{"compound": "Co4GePb", "space_group": "P-6m2, hexagonal", "method": "GGA-PBE", "formation energy per atom [eV per atom]": 0.4}
{"compound": "Fe5Co4Mn", "space_group": "P4/mmm", "method": "GGA-PBE", "formation energy per atom [eV per atom]": 0.0}
{"compound": "GaIn3O6", "space_group": "Cm", "method": "GGA-PBEsol", "formation energy per atom [eV per atom]": -1.5}
{"compound": "MgCd3Zn2O6", "space_group": "P3m1, trigonal", "method": "GGA-PBEsol", "formation energy per atom [eV per atom]": -1.4}
{"compound": "HfTiSi4", "space_group": "C2/m, monoclinic", "method": "LAK", "remark": "doubtful: it includes the strain energy of another functional's geometry", "formation energy per atom [eV per atom]": -0.4}
{"compound": "CuInS2 (copper indium sulfide)", "space_group": "P3m1, trigonal", "method": "GGA-PBEsol", "remark": "doubtful: it includes the strain energy of another functional's geometry", "formation energy per atom [eV per atom]": -0.4, "lab value": "CuInS2 (I-42d): formation enthalpy -221.7 kJ/mol, or -0.5744 eV/atom"}
{"compound": "BaAlSn", "space_group": "P-6m2, hexagonal", "method": "r²SCAN", "formation energy per atom [eV per atom]": -0.6}
{"compound": "ZnGePAs", "space_group": "P3m1, trigonal", "method": "GGA-PBEsol", "formation energy per atom [eV per atom]": -0.1}
{"compound": "HgLiTe", "space_group": "Pnma, orthorhombic", "method": "LDA", "remark": "doubtful: it includes the strain energy of another functional's geometry", "formation energy per atom [eV per atom]": -0.5}
{"compound": "Ba2SrHf3O9", "space_group": "Cmmm", "method": "GGA-PBEsol", "remark": "doubtful", "formation energy per atom [eV per atom]": -3.5}
{"compound": "Na2SnAs2", "space_group": "Ibam, orthorhombic", "method": "GGA-PBEsol", "formation energy per atom [eV per atom]": -0.3}
{"compound": "Re4S3Se3Te2", "space_group": "Pm, monoclinic", "method": "PBE+D3(BJ)", "formation energy per atom [eV per atom]": -0.2}
{"compound": "Ta2Nb3P5", "space_group": "P-6m2", "method": "GGA-PBEsol", "formation energy per atom [eV per atom]": -1.1}
{"compound": "BaSr7Zn4S12", "space_group": "Pm, monoclinic", "method": "GGA-PBE", "formation energy per atom [eV per atom]": -1.7}
{"compound": "ZrSn3O8", "space_group": "P2, monoclinic", "method": "GGA-PBE", "formation energy per atom [eV per atom]": -1.9}
{"compound": "Zr2WVN4", "space_group": "Cm, monoclinic", "method": "PET-OMAD-S (machine-learned potential)", "formation energy per atom [eV per atom]": -1.1}